DFT results

Calculations on rock-salt LaAs (Fm-3m) with r2SCAN (remark: doubtful) yield a density of electronic states g(E) within roughly 0.2 eV on either side of the Fermi level of 0.048 states/eV per atom.
Calculations on InAlP₂ (P4̄m2, No. 115) (uniaxial strain ε = +0.8% along [001]) with PET-OMat-S+D3(BJ) (machine-learned potential) yield a cell volume per atom of 22.7 Å³ per atom.
With PBE, we obtain for ZrTa (P3̄m1, No. 164) (remark: doubtful: it includes the strain energy of another functional's geometry) an E_form of 0.28 eV/atom.
Calculations on GeSn₂N₄ (P2₁/m, No. 11) with AM05 (remark: doubtful) yield a harmonic mean of the directional hole effective masses of 4.308 m_0.
With WC, we obtain for cubic SrSnO3 (Pm-3m) a calculated electronic band gap of 0.80 eV. As measured, SrSnO3 (Pnma) has a band gap of 3.93 eV.
Calculations on KMgScN2 (P-4m2) (+2.4% uniaxial strain along [001], other dimensions held) with PBEsol (remark: without LO-TO splitting) yield a highest-frequency Γ mode without LO–TO splitting of 501 1/cm.
Calculations on Bi₂S₃ (R3̄m, No. 166) (lattice parameters set to Bi₂Se₃ values) with PBE+D3(BJ) yield a GH of 12.50 GPa, a Hill-averaged Young's modulus of 28.23 GPa, an elastic stiffness constant C11 of 69.96 GPa, an elastic stiffness constant C12 of 12.68 GPa and an elastic stiffness constant C13 of 1.85 GPa. As measured, unstrained Bi2S3 (Pnma) has a Young's modulus of 41.5 GPa.
Calculations on HfCoNi₂Si₄ (Pm, No. 6) (uniaxial strain ε = +1.6% along [100]) with PBE yield a cell volume per atom of 13.8 Å³ per atom.
With PBEsol, we obtain for BaSrHf₂O₆ (P4/mmm, No. 123) (ε_biax = +3% in the (001) plane, all other strains zero) an average in-plane stress (σxx + σyy)/2 (tensile > 0) of 11.05 GPa.
With PBE, we obtain for Ti₂Mo₅CrN₈ (P3m1, No. 156) (biaxially strained by +3% in the (0001) plane) an a of 2.935 Å, a unit cell dimension c of 21.92 Å, a mass density of 7.512 g/cc, an average nearest-neighbour interatomic distance of 2.160 Å, a minimum first-shell distance around N of 2.105 Å and a distance from N to its farthest first-shell neighbor of 2.256 Å.
Calculations on Li2CaV2O7 (Cmcm) with PBE+U yield a net magnetization of 0.00 μB per atom.
With PET-MAD-S 1.6 (machine-learned potential), we obtain for WNbO₄ (Cmmm, No. 65) (biaxially strained by +4.5% in the (001) plane) an energy relative to the unstrained structure of 77.68 meV atom⁻¹ and an average in-plane stress (σxx + σyy)/2 (tensile > 0) of 23.28 GPa.
Calculations on SeBr (Aea2, No. 41) (under 2 GPa) with HSE06@PBE yield a calculated Eg (direct) of 2.004 eV.
Calculations on SnPb₂Ge₃ (I4̄m2, No. 119) (uniaxial strain ε = +4.5% along [100]) with PET-MAD-S 1.6 (machine-learned potential) yield a cell volume per atom of 31.7 Å³ per atom.
With PET-OMat-S (machine-learned potential), we obtain for CuTi₄AlSe₈ (F4̄3m, No. 216) (remark: without LO-TO splitting) a highest-frequency Γ mode without LO–TO splitting of 328 1/cm.
With PBE+D3(BJ), we obtain for Mo₂S₃Se (P3m1, No. 156) (uniaxial strain ε = +3.6% along [112̄0]) an a of 3.188 Å, a unit cell dimension c of 12.17 Å, a mass density of 5.572 g/cc, an average nearest-neighbour interatomic distance of 2.411 Å, a minimum first-shell distance around S of 2.388 Å and a distance from S to its farthest first-shell neighbor of 2.427 Å.